DFT results

α-Zr [P63/mmc], -0.5% uniaxial strain along [0001] | PBE | volume per atom 23.4 Å^3/atom [expt.: unstrained Zr (P63/mmc): volume = 23.28 Å³/atom (diffraction)]
AgLiO [P4/mmm], at 2.5 GPa | PET-OMAD-S (machine-learned potential) | volume per atom 11.3 Å^3/atom
hexagonal ZnTe [P63mc] | PBE+D3 | volume per atom 28.5 Å^3/atom [expt.: volume = 27.59 Å³/atom (diffraction)]
monoclinic HfO2 | r2SCAN | volume per atom 11.4 Å^3/atom [expt.: volume = 11.53 Å³/atom (diffraction)]
θ-TaN [P-6m2], +1.2% uniaxial strain along [0001] | PET-OMat-S (machine-learned potential) | volume per atom 11.0 Å^3/atom [expt.: unstrained TaN (P-6m2): volume = 10.78 Å³/atom (diffraction)]
AgAlO2 [R-3m] | SevenNet-l3i5 (machine-learned potential) | volume per atom 10.8 Å^3/atom [expt.: AgAlO2 (P63/mmc): volume = 11.09 Å³/atom (diffraction)]
elpasolite Cs2LiYCl6 [Fm-3m], -2.4% uniaxial strain along [001] | PET-OMat-S (machine-learned potential) | volume per atom 29.8 Å^3/atom [expt.: unstrained Cs2LiYCl6 (Fm-3m): volume = 28.82 Å³/atom (diffraction)]
CO2 [Fd-3m] | LDA | volume per atom 10.3 Å^3/atom [expt.: CO2 (Pa-3): volume = 14.82 Å³/atom (150 K, diffraction)]